Computed values

Task: estimate the HSE06 result for ScIn2BN4 (space group P3m1).
Answer: calculated band gap 1.66 eV

Q: What does PBEsol give for Na2TaNbO6 (space group P4/mmm) (-1.5% axial strain in the [100] direction) (remark: doubtful)?
A: The electron band mass is 0.39 m0.

Q: What does PBE give for Ni3Au3Sn2 (space group Pm) (lattice fixed to that of Ni3Cu3Sn2)?
A: The density of states N(E) averaged over approximately E_F ± 0.2 eV is 0.439 states/eV per atom.

Task: estimate the SevenNet-l3i5 (machine-learned potential) result for NaLaHf2O6 (space group I-42m) (remark: without LO-TO splitting).
Answer: highest-frequency Γ mode without LO–TO splitting 801 cm⁻¹

Q: What does PBE give for GdYN2 (space group P-6m2) (15 GPa)?
A: The largest single-site spin moment (m_max) is 6.983 μ_B.

Q: What does PW91 give for Rh (space group Fm-3m)?
A: The density of states N(E) averaged over approximately E_F ± 0.2 eV is 1.375 states/eV per atom, the ⟨v_F⟩ is 5.845 10⁵ m/s, the G_VRH is 149.1 GPa, the VRH-averaged elastic modulus E is 374.6 GPa, the elastic stiffness constant C11 is 406.5 GPa and the elastic stiffness constant C12 is 180.5 GPa.
As measured, it has a shear modulus of 150 GPa (fcc, 293 K), a Young's modulus of 378 GPa (fcc, 293 K, dynamic), a C11 of 412.6 GPa (single crystal, 300 K) and a C12 of 194 GPa (single crystal).

Q: What does LDA give for chalcopyrite CuAlS2 (space group I-42d) (+2% axial strain in the [001] direction)?
A: The V/N is 17.8 Å^3/atom.
When unstrained CuAlS2 (I-42d) is measured, the volume is 18.38 Å³/atom (diffraction).

Task: estimate the EAM (force field) result for Cu3Au-type Ag3Au (remark: without LO-TO splitting).
Answer: highest-frequency Γ mode without LO–TO splitting 172 cm⁻¹

Task: estimate the HSE06 result for HfSnO4 (space group P-3m1).
Answer: calculated band gap 3.76 eV

Q: What does PBEsol give for TiHfO4 (space group F-43m) (remark: without LO-TO splitting)?
A: The highest-frequency Γ mode without LO–TO splitting is 992 cm⁻¹.

Q: What does MACE-MPA-0 (machine-learned potential) give for HfTiN2 (space group P4/mmm)?
A: The elastic stiffness constant C44 is 108.7 GPa, the ν (Hill average) is 0.281, the polycrystalline P-wave velocity is 6.776 km/s, the transverse sound velocity v_t of the polycrystalline aggregate is 3.741 km/s and the elastic Debye temperature θ_D is 562.1 K.

Task: estimate the PBEsol result for a 2D sheet of Mo2SeS3 (uniaxial Δa/a_0 = -1.6%, with a the shortest lattice vector).
Answer: E_vac − E_CBM 3.99 eV

Task: estimate the PBE result for InGa (space group Pm-3m).
Answer: density of states N(E) averaged over approximately E_F ± 0.2 eV 0.422 states/eV per atom and ΔE relative to C2/m -11.28 meV atom⁻¹

Task: estimate the PBE0 result for TaSbO5 (space group I4mm).
Answer: calculated band gap 4.25 eV

Task: estimate the PBEsol result for AgGaSeTe (space group P3m1) (-1.6% axial strain in the [0001] direction).
Answer: average Poisson strain 0.647 %

Q: What does LDA+U give for Ni2HfTiO6 (space group R3) (-0.8% biaxial strain in the (0001) plane)?
A: The magnetic moment per atom is 0.40 μ_B/atom.